Simulation summary

| crystal | space group | case | theory | remark | result | expt. |
|---|---|---|---|---|---|---|
| CuRuLa2Sb4 | P-4m2, no. 115 | - | PBE | - | volume per atom 25.5 A^3/atom | - |
| TiCrN2 | P3m1 | - | RPBE | - | total magnetic moment per atom 0.57 μ_B/atom | - |
| Ge4WSnO8 | P2/m, no. 10 | - | PBEsol | - | volumetric mass density 6.299 g cm⁻³; mean distance to the closest neighbouring atom 1.963 angstrom; unit cell dimension a 7.039 angstrom; unit-cell parameter b 2.990 angstrom; lattice parameter c 9.034 angstrom; conventional unit-cell parameter β 90.49 degrees | - |
| CdMnO2 | R-3m | at 15 GPa | LDA | - | computed VBM–CBM gap 0.00 eV | - |
| Nb4C2PS | P-6m2, no. 187 | +2.4% equibiaxial strain in (0001) | PW91 | - | density of states N(E) averaged over approximately EF ± 0.2 eV 0.385 states/eV per atom | - |
| Al4Cu2Ni3Pt | P3m1, no. 156 | +1% equibiaxial strain in (10-10) | SCAN | - | density of states N(E) averaged over approximately EF ± 0.2 eV 0.502 states/eV per atom | - |
| ZrTe2 | P-3m1 | +2.25% biaxial strain in the (0001) plane | r2SCAN+rVV10 | without LO-TO splitting | highest optical phonon frequency at Γ 207 1/cm | - |
| Si2GeSn | Cm, no. 8 | +0.5% equibiaxial strain in (001) | PBE | - | volume per atom 25.4 A^3/atom | - |
| CoMnB2 | P21/m, no. 11 | - | PET-OMat-S (machine-learned potential) | - | ΔHf -0.40 eV per atom | - |
| InGa3Se4 | P3m1 | - | PBE+D3(BJ) | - | volume per atom 25.5 A^3/atom | - |
| HfZrTi4N6 | C2/m | +0.8% uniaxial strain along [001] | r2SCAN | - | volume per atom 10.3 A^3/atom | - |
| spinel silicon nitride | - | - | HSE06@PBE | - | computed VBM–CBM gap 4.67 eV | band gap = 5.05 eV (γ, spinel) |
| Li3VO4 (lithium orthovanadate) | Pmn21, no. 31 | - | HSE06 | - | computed VBM–CBM gap 5.66 eV | optical gap = 3.87 eV (single crystal, UV-visible transmission edge) |
| PtCo2Si6 | Immm | - | PET-OMat-S (machine-learned potential) | - | minimum optical phonon frequency ω_min at the Γ point (imaginary modes negative) 96.71 1/cm | - |
| InTi3N4 | Pm-3m, no. 221 | with the lattice vectors of Zr3InN4 | SevenNet-l3i5 (machine-learned potential) | - | longitudinal acoustic velocity (polycrystalline average) 6.110 km s⁻¹; vt (polycrystal) 3.469 km s⁻¹; ΘD (elastic) 494.0 K | - |
| PbAlPt | Imma, no. 74 | - | PET-OMat-S (machine-learned potential) | - | VRH shear modulus G 19.91 GPa; VRH Young's modulus 55.62 GPa; VRH Poisson's ratio 0.397; longitudinal acoustic velocity (polycrystalline average) 3.134 km s⁻¹; vt (polycrystal) 1.296 km s⁻¹; ΘD (elastic) 160.7 K | - |